Computed values

trigonal MgCd₂O₃ (P3̄m1, no. 164), (0001) in-plane biaxial strain of -1%
functional: PBE
energy relative to the unstrained cell: 1.925 meV/atom
mean in-plane stress, positive in tension: -2.338 GPa

HfTiGe2 (Cmmm), +2.25% biaxial strain in the (100) plane
functional: PBEsol
volume: 17.3 Å³ per atom

trigonal Cd₂Hg₂S₃Se (P3m1, no. 156)
functional: PBEsol
lattice constant a: 4.192 Å
lattice constant c: 13.68 Å
density: 6.393 g/cm³
mean distance to the nearest neighbour: 2.552 Å

tetragonal Al₂CoCu (P4/mmm, no. 123), +2.4% axial strain in the [110] direction
functional: PBEsol
lowest optical phonon at the zone centre (negative if imaginary): 152.2 cm⁻¹

orthorhombic Rb₂CuCl₄ (Cmce, no. 64), (001) in-plane biaxial strain of +1%
functional: vdW-DF-cx
magnetic moment: 0.13 μB per atom

B2 AuMg (Pm-3m)
functional: BLYP
remark: doubtful
mean Fermi velocity: 13.69 10⁵ m/s

monoclinic PbGeO₂ (Cm, no. 8), P = 4 GPa
functional: LDA
electron effective mass: 0.39 electron masses

tetragonal CsO₂, P = 2 GPa
functional: r2SCAN
lattice constant a: 4.259 Å
lattice constant c: 7.103 Å
density: 4.252 g/cm³
mean distance to the nearest neighbour: 1.853 Å
change in volume: -7.006 %
observed: CsO2 (C11a, I4/mmm) at ambient pressure: density = 3.77 g/cm³; CsO2 (tetragonal, I4/mmm) at ambient pressure: a = 6.28 Å (powder X-ray diffraction)

antifluorite Na₂Se, +1% axial strain in the [001] direction
functional: MS2
computed band gap: 2.64 eV

trigonal Si₂HfCN₂ (P3m1, no. 156)
functional: PBE
formation energy: -0.40 eV per atom

MnPd2Sb (P4/mmm), no spin
functional: PBE
volume: 15.5 Å³ per atom
observed: MnPd2Sb (Fm-3m): volume = 16.57 Å³/atom (diffraction)

trigonal MnZnSeTe (P3m1, no. 156)
functional: PBE
remark: not the ground state
density of states within about 0.2 eV of the Fermi level: 0.373 states/eV per atom
mean Fermi velocity: 3.620 10⁵ m/s
spin polarisation near the Fermi level: -4.79 %
largest spin moment on one atom: 4.062 μB